formula, symmetry, case, functional, result, expt.
Sr3CaS4, P4/mmm, -, DFT (PBEsol), lattice constant a 4.178 Å; lattice constant c 11.79 Å; density 3.479 g/cm³; mean distance to the nearest neighbour 2.904 Å, -
La3LuNi4Sn2, Amm2, -, DFT (PBEsol), lattice constant a 3.760 Å; lattice constant b 10.37 Å; lattice constant c 10.61 Å; density 8.546 g/cm³; mean distance to the nearest neighbour 2.699 Å, -
HfS3, Cmcm, "biaxial ε∥ = -1%, (010) plane", HSE06+D3, lattice constant a 5.024 Å; lattice constant b 18.54 Å; lattice constant c 3.542 Å; density 5.530 g/cm³; mean distance to the nearest neighbour 2.312 Å; shortest distance from S to its first shell of neighbours 2.058 Å, unstrained HfS3 (P21/m): density = 5.7 g/cm³
C10H4F2O2S, Pnma, at 6 GPa, HSE06+D3, lattice constant a 19.21 Å; lattice constant b 10.89 Å; lattice constant c 3.310 Å; density 2.171 g/cm³; mean distance to the nearest neighbour 1.253 Å; shortest distance from F to its first shell of neighbours 1.346 Å, "C10H4F2O2S (Pnma): a = 19.837 Å (single crystal, 120 K, single-crystal X-ray diffraction, on the paper's own axes)"
In5N2PAs2, Imm2, -, DFT (r2SCAN), lattice constant a 3.953 Å; lattice constant b 20.17 Å; lattice constant c 5.511 Å; density 5.916 g/cm³; mean distance to the nearest neighbour 2.337 Å, -
LuCu2O4, I41/a, +1% uniaxial strain along [001], DFT (r2SCAN), lattice constant a 5.559 Å; lattice constant c 9.605 Å; density 8.192 g/cm³; mean distance to the nearest neighbour 1.938 Å; shortest distance from O to its first shell of neighbours 1.875 Å; longest distance from O to its first shell of neighbours 1.906 Å, -
Hf3MnPd12, P4/mmm, -, DFT (r2SCAN), lattice constant a 3.967 Å; lattice constant c 15.84 Å; density 12.44 g/cm³; mean distance to the nearest neighbour 2.778 Å; shortest distance from Hf to its first shell of neighbours 2.742 Å; longest distance from Hf to its first shell of neighbours 2.869 Å, -
RhCoNi2Ag2, Cm, -, DFT (PBEsol), lattice constant a 9.871 Å; lattice constant b 2.668 Å; lattice constant c 6.206 Å; density 10.43 g/cm³; mean distance to the nearest neighbour 2.495 Å; β of the conventional cell 105.4 °, -
CaFeSb2, P4/nmm, -, DFT (PBEsol), lattice constant a 4.268 Å; lattice constant c 9.953 Å; density 6.217 g/cm³; mean distance to the nearest neighbour 2.825 Å; shortest distance from Ca to its first shell of neighbours 3.220 Å; longest distance from Ca to its first shell of neighbours 3.284 Å, -
Mg4La4N4SO3, Cm, +3% biaxial strain in the (001) plane, hybrid DFT (HSE06), lattice constant a 11.96 Å; lattice constant b 7.919 Å; lattice constant c 8.207 Å; density 4.604 g/cm³; mean distance to the nearest neighbour 2.156 Å; shortest distance from O to its first shell of neighbours 1.968 Å, -
La2Pd2Tl, P4/mbm, at 3 GPa, DFT (r2SCAN), lattice constant a 7.907 Å; lattice constant c 3.865 Å; density 9.554 g/cm³; mean distance to the nearest neighbour 2.919 Å; shortest distance from Pd to its first shell of neighbours 2.810 Å; longest distance from Pd to its first shell of neighbours 3.122 Å, -
Fe3Sn2, R-3m, at 4.5 GPa, DFT (PBEsol), lattice constant a 5.196 Å; lattice constant c 19.11 Å; density 9.029 g/cm³; mean distance to the nearest neighbour 2.539 Å; shortest distance from Fe to its first shell of neighbours 2.480 Å; longest distance from Fe to its first shell of neighbours 2.730 Å, "Fe3Sn2 (rhombohedral, R-3m) at ambient pressure: a = 5.344, c = 19.845 Å"